DFT results

| Crystal | Space group | Case | Theory | Remark | Result | experimental value |
|---|---|---|---|---|---|---|
| MgZnSeS | P3m1 | - | hybrid DFT (HSE06) | - | volume 23.0 Å³/atom | - |
| NaCd3 | Fm-3m | (211) surface | r²SCAN+rVV10 | - | surface formation energy 0.68 J m⁻² | - |
| SnSi2O6 | C2/c, monoclinic | (110)-oriented surface | DFT (r2SCAN) | - | ionization potential 7.58 eV | - |
| ScNb3C4 | Cmmm | (201) surface | DFT (r2SCAN) | - | surface formation energy 1.53 J m⁻² | - |
| zirconium molybdenum carbide (Zr2Mo2C3) | C2/m, monoclinic | spin-orbit: if heavy | linear response in r²SCAN | - | electron-phonon interaction constant λ 0.50 | - |
| Zr2Mn3Ir | P63/mmc | - | DFT (r2SCAN) | - | magnetization M 0.00 μB per atom | - |
| LuYO2(O2) | Cm, monoclinic | - | hybrid DFT (HSE06) | - | 300 K lattice thermal conductivity (LTC) along a from the Peierls–Boltzmann equation using HSE06 16.32 W/m-K; κ_lat along the b axis at room temperature from the phonon Boltzmann equation in HSE06 15.76 W/m-K; κ_L along c at room temperature (HSE06, phonon BTE) 11.69 W/m-K; phonon MFP at 50% of cumulative κ_L at room temperature from the HSE06 Boltzmann transport equation 53.5 nm; average isotopically pure lattice thermal conductivity at room temperature (BTE, HSE06) 14.60 W/m-K; relative contribution of four-phonon processes to the scattering of heat-carrying modes at room temperature, from the Boltzmann transport equation with HSE06 2.9 % | - |
| V6PdGa | Pm-3 | - | DFT (r2SCAN) | - | magnetization M 0.00 μB per atom | - |
| tungsten oxide (W17O47) | P2/m, monoclinic | - | r²SCAN+U | - | calculated E_gap 0.00 eV | - |
| hafnium tantalum nitride (HfTa2N) | P4/nmm, tetragonal | - | the Boltzmann equation for a metal (on r²SCAN's electron-phonon coupling, with PBEsol's spin-orbit correction) | - | electron mean free path λ at room temperature (r2SCAN, with any SOC correction) 3.5 nm; intrinsic (phonon-limited) resistivity ρ at room temperature 37.66 μΩ-cm; electrical resistivity of a square nanowire 8 nm wide at room temperature (r2SCAN, with any SOC correction) 43.8 μΩ-cm; τ_Drude (300 K, r2SCAN, SOC-corrected where applicable) 6.7 fs; ρ_max/ρ_min over directions (r2SCAN, SOC-corrected where applicable) 1.83; lowest principal value of ρ_e-ph at room temperature from r2SCAN with any correction for spin-orbit interaction 31.98 μΩ-cm | - |
| Hf4CoGa | P4/nbm | - | DFT (r2SCAN) | - | density ρ 12.41 g/cm3; ΔE vs. competing phases 104 meV atom⁻¹; atomization energy per atom 5.77 eV atom⁻¹; electronic DOS g(E_F) 0.95 per eV per atom | - |
| MgGeO3 | Pbca | - | DFT (LDA) | - | bulk elastic modulus 124 GPa | MgGeO3 (ilmenite, R-3): bulk modulus = 195 GPa |
| holmium iridium silicide (HoIrSi3) | I4mm, tetragonal | - | DFT (r2SCAN) | 4f moments left out | magnetization M 0.00 μB per atom | - |
| rock-salt LaTe | Fm-3m, cubic | - | the Boltzmann equation for a metal (on r²SCAN's electron-phonon coupling, with PBEsol's spin-orbit correction) | - | electron mean free path λ at room temperature (r2SCAN, with any SOC correction) 5.0 nm; intrinsic (phonon-limited) resistivity ρ at room temperature 29.73 μΩ-cm; electrical resistivity of a square nanowire 8 nm wide at room temperature (r2SCAN, with any SOC correction) 42.8 μΩ-cm; τ_Drude (300 K, r2SCAN, SOC-corrected where applicable) 6.8 fs; ρ_max/ρ_min over directions (r2SCAN, SOC-corrected where applicable) 1.00; lowest principal value of ρ_e-ph at room temperature from r2SCAN with any correction for spin-orbit interaction 29.73 μΩ-cm | resistivity = 50 μΩ cm (NaCl type) |
| RbErO2 | R-3m | - | r²SCAN+rVV10 | 4f moments left out | magnetization M 0.00 μB per atom | - |
| calcium tin oxide (Ca2Sn3O8) | C2/m, monoclinic | temperature: 300, grain: 20, mass of: Sn, mass: 47.9 | Boltzmann equation in PET-MAD, on a structure that the potential relaxed and DFT didn't, with Sn's mass set to 47.9 | - | direction-averaged κ_L (20 nm grains, 300 K, MLIP phonon BTE, one element's mass altered) 4.26 W/m-K | - |